We ran DFT (r2SCAN) on monoclinic SrCuZnF7 (P21/c) and found that its volume is 13 Å³/atom.

When rhombohedral Y2IrSe5 (R-3m) is calculated with r2SCAN+rVV10, the volume is 25 Å³/atom.

When trigonal NbAuSn2 (P-3) is calculated with DFT (r2SCAN), the volume is 22 Å³/atom.

We ran r2SCAN+rVV10 on hexagonal SrAgSb (P63/mmc) and found that its volume is 28 Å³/atom. In experiments on it, the volume is 27.93 Å³/atom (diffraction).

When triclinic Zr4Sb2O13 (P1) is calculated with DFT (r2SCAN), the volume is 12 Å³/atom.

When hexagonal CuIn3Si2 (P63/mmc) is calculated with DFT (r2SCAN), the volume is 23 Å³/atom.

When IrAg (P4/nmm) is calculated with DFT (r2SCAN), the volume is 16 Å³/atom.

We ran r2SCAN+rVV10 on rhombohedral V3Tc3MnRu (R-3m) and found that its volume is 13 Å³/atom.